Computed values

Experiment gives MnPd (P4/mmm) a volume of 14.84 Å³/atom (diffraction). With PBE, we obtain for L10 MnPd a volume per atom of 14.8 Å³ per atom.
With PET-OMAD-S (machine-learned potential), we obtain for Na2TaNbO6 (R3, #146) (uniaxial strain ∥ [0001]: +0.5%) a volume per atom of 11.9 Å³ per atom.
Calculations on BeZn3Te4 (P3m1, #156) with PBEsol+D3(BJ) yield a formation enthalpy of -0.29 eV atom⁻¹.
Calculations on Cs2PbGeI6 (Fm-3m, #225) with PET-OMat-S (machine-learned potential) yield a volume per atom of 47.6 Å³ per atom.
Calculations on In2ScAlN4 (Cm, #8) with LAK yield a calculated lowest direct bandgap of 1.998 eV.
With MACE-MPA-0 (machine-learned potential), we obtain for MnFePt2Ni4 (C2/m, #12) (remark: without LO-TO splitting) a highest Γ-point phonon frequency of 280 cm⁻¹.
Calculations on MoSSe (P-6m2, #187) (-2% equibiaxial strain in (0001)) with MACE-MPA-0+D3(BJ) (machine-learned potential) yield an E_strained − E_unstrained of 14.13 meV atom⁻¹ and a ⟨σ_∥⟩ (tension positive) of -6.194 GPa.
With rev-vdW-DF2, we obtain for MgGeCS (Pmm2) (remark: doubtful) a directional harmonic mean hole mass ⟨1/m_h*⟩⁻¹ of 0.793 m_0.
With r2SCAN, we obtain for ScTiN2 (P4/mmm, #123) (under 10 GPa pressure) a lattice parameter a of 3.053 angstrom, a lattice parameter c of 4.304 angstrom, a mass per unit volume of 5.003 g/cc, an average nearest-neighbour interatomic distance of 2.152 angstrom, a min. Ti–1NN distance of 2.152 angstrom and a longest Ti–X distance (X = first-shell neighbor) of 2.159 angstrom.
With PBE, we obtain for CrZn2Te3 (Imm2, #44) a mass per unit volume of 5.239 g/cc, an average nearest-neighbour interatomic distance of 2.678 angstrom, a lattice parameter a of 4.330 angstrom, a b of 13.21 angstrom, a lattice parameter c of 6.269 angstrom and an average distance from the Cr site to its 4 nearest neighbors of 2.703 angstrom.
With PBE, we obtain for RbBiO3 (Pm-3m) (-1.6% uniaxial strain along [110]) a volume per atom of 16.6 Å³ per atom.
With PBE, we obtain for chalcopyrite CuGaSe2 (+1.5% equibiaxial strain in (001)) an ε_⊥ (normal to the (001) plane) of -1.700 %.
In the lab, Fe0.5Ni0.5 (alloy, Fm-3m) shows a saturation moment per atom of 1.65 μB (magnetisation). With WC, we obtain for NiFe (P-6m2, #187) a magnetization M of 1.60 μB per atom.
Calculations on W3SnS3Se5 (P3m1) with LDA yield a near-Fermi-level density of states (DOS, window half-width ≈ 0.4 eV) of 0.165 states/eV per atom.
With PBE, we obtain for CSiO4 (Cmmm, #65) (remark: doubtful: it relaxed to a cell whose proportions differ from the given one's by over 8%) a CBM effective mass of 0.49 m_0.
With PBEsol, we obtain for MgZn4O5 (I-4m2, #119) (+2% equibiaxial strain in (110)) an ε_⊥ (normal to the (110) plane) of -3.136 %.